Simulation summary

optPBE-vdW gives ZrOsCoGa (space group F4̄3m) (at the lattice parameters of ZrFeCoGa) a calculated Eg of 0.00 eV. PBEsol gives CrV2MoO6 (space group R3) (-0.8% biaxial strain in the (0001) plane) a calculated Eg of 0.00 eV. When unstrained MoO3 (orthorhombic alpha-MoO3, Pnma) is measured, the band gap is 3.2 eV. GW (G0W0@r2SCAN) predicts that MoO₃ (space group Cmcm) (uniaxial [100] strain of +2%, laterally clamped) has a calculated Eg of 0.67 eV. PBEsol predicts that scheelite SrWO₄ has a calculated Eg of 4.34 eV. Experiment gives unstrained Nb3Si (A15, Pm-3n) a band gap of 0 eV (a metal, no gap). HSE06 gives Cr3Si-type Nb₃Si ((111) in-plane biaxial strain of +2.4%) a calculated Eg of 0.00 eV. rMS-RPBEl predicts that DyCuNiGe₂ (space group I4̄m2) has a calculated Eg of 0.00 eV. HSE06@PBE predicts that MgLaLuO4 (space group Aem2) (at 2 GPa) has a calculated Eg of 5.83 eV. r2SCANh gives W3Se3S2Te (space group Cm) a calculated Eg of 1.40 eV. Measurements on unstrained ZrSe3 (ZrSe3 type, P21/m) find an optical gap of 1.2 eV (optical absorption). rev-vdW-DF2 gives ZrSe3 (space group P21/m) (+1% biaxial strain in the (001) plane) a calculated Eg of 0.22 eV. HSE06 predicts that Hf₄CoSe₈ (space group C2/m) has a calculated Eg of 0.00 eV. PBEsol predicts that Rh₃Al₃Si (space group R3̄m) has a calculated Eg of 0.00 eV. B3LYP predicts that MgPbHg₂Te₄ (space group I4̄2m) (at the lattice parameters of MgCdHg₂Te₄) has a calculated Eg of 1.09 eV.